Computed values

Crystal; Symmetry; Method; Average volume per atom [A^3/atom]; observed
CaAl; Pnma, No. 62; r²SCAN; 28.5; -
Ca₆Sc₁₅Th₂HfO₃₂; Pm, No. 6; r²SCAN; 12.0; -
AlIrTa₂O₈; Cmm2, No. 35; PBE0; 10.7; -
MgSnI₄; Imma, No. 74; r²SCAN; 40.6; -
MoO₂Cl₂; Fmm2, No. 42; r²SCAN+rVV10; 20.9; -
TiS₅; Cmcm, No. 63; r²SCAN+rVV10; 20.3; -
Mg₂Ni₃P; R3̄m, No. 166; r²SCAN; 12.6; -
ZnTa2O6; Pbcn; r²SCAN; 11.3; volume 11.32 Å³/atom (diffraction)